First-principles data

When Cd4BeSeTe4 in I-4m2 is calculated with PET-OMAD-S (machine-learned potential), the bulk modulus K is 45 GPa.

When WAg3 in Pmmm is calculated with EAM (force field), the bulk modulus K is 122 GPa.

We ran WC on Mg2PdO4 in Cmmm and found that its bulk modulus K is 110 GPa.

We ran PET-OMAD-S (machine-learned potential) on WIr5Al4 in P4/mmm and found that its bulk modulus K is 247 GPa.

We ran MACE-MPA-0 (machine-learned potential) on LaNbAl4 in F-43m and found that its bulk modulus K is 102 GPa.

When zinc-blende MgSe in F-43m is calculated with PBEsol, the bulk modulus K is 48 GPa. As measured, MgSe (Fm-3m) has a bulk modulus of 62.8 GPa (powder, energy-dispersive X-ray diffraction under pressure).

When CsZn4P2As in P4/mmm is calculated with PBEsol, the bulk modulus K is 43 GPa.

We ran PBEsol on Ba4CaO5 in I4/m and found that its bulk modulus K is 78 GPa.

We ran PET-OMAD-S (machine-learned potential) on wurtzite-derived Mg2SbN3 and found that its bulk modulus K is 119 GPa.

We ran PBEsol on W2InGaO8 in Imm2 and found that its bulk modulus K is 207 GPa.

We ran PBEsol on CdHg4S3Te2 in Cm and found that its bulk modulus K is 51 GPa.

When Ca2MgO3 in P-3m1 is calculated with SevenNet-0 (machine-learned potential), the bulk modulus K is 118 GPa.